Calculated properties

According to PET-OMat-S (machine-learned potential), rock-salt HfN (space group Fm-3m) (-2.4% biaxial strain in the (001) plane, other dimensions held) (remark: without LO-TO splitting) has a highest zone-center phonon of 545 cm⁻¹.
According to GGA-PBEsol, orthorhombic CdBiS2Cl (space group Pnma) (-2% (100) biaxial strain) has a volume of 22.9 Å³ per atom. When unstrained CdBiS2Cl (Pnma) is measured, the volume is 23.76 Å³/atom (293 K, diffraction).
According to rev-vdW-DF2, WNb3STe7 (space group Pm) has a formation energy of -0.39 eV per atom.
According to PET-OMat-S (machine-learned potential), tetragonal Pt-Cu compound PtCu (space group P4/mmm) (P = 9 GPa) has a lowest optical phonon at the zone centre (negative if imaginary) of 175.9 cm⁻¹.